- langasite-type La3Zn3Ge2SbO14: r²SCAN+U, at the ground state's structure estimated depth of Ce³⁺'s 5d level below the conduction band -0.17 eV
- Zr2GaN (P63/mmc): PBEsol formation energy -1.28 eV/atom
- Ti2ZnN (P63/mmc), (20-21) surface: PBEsol surface energy 2.00 J/m2
- CaMgPd(100) surface (Pnma): r2SCAN surface energy 0.90 J/m2
- TiVGaC (P-3m1), neutral vacant gallium site (Va_Ga): r2SCAN change of the net moment by a vacancy 0.95 μB
- Na8Tl7Ni8GaF48 (P312), (0001) surface: r2SCAN (remark: may be polar) surface energy 0.49 J/m2
- Li16Mn7VTe8O48 (R3): r²SCAN+U volume 9.4 Å³/atom
- Ta8Sn (C2/m): r2SCAN volume 18.4 Å³/atom
- monocalcium aluminate (CaAl2O4) (P21/c), beryllium interstitial (Be_i): r2SCAN binding energy of one added Be atom -3.25 eV, volume that one added Be atom takes up 1.8 Å³, change of the cell's net moment with one Be atom added 0.00 μB
- Cd3PCl3 (P-3m1): r²SCAN+rVV10 magnetic moment 0.00 μB/atom
- MgHf5N6 (C2/m): r2SCAN formation energy -1.87 eV/atom
- Hf5Ir3 (P63/mcm): r2SCAN volume 18.8 Å³/atom
- Na2LiCl3 (P-3m1): r2SCAN bulk modulus 30 GPa
- Cu2GeO3 (Cc), indium dopant on a germanium site (In_Ge): the study of a defect (r²SCAN, against HSE06's band edges) defect's formation energy in mid-gap, under the growth that favours it 0.67 eV
- ScTe2 (P-3m1): vdW-DF3-opt2 calculated band gap 0.00 eV
- B2 TiCo (Pm-3m): OFR2 formation energy -0.45 eV/atom [experimental value: formation enthalpy -82.6 kJ/mol, or -0.428 eV/atom (298 K, direct synthesis calorimetry)]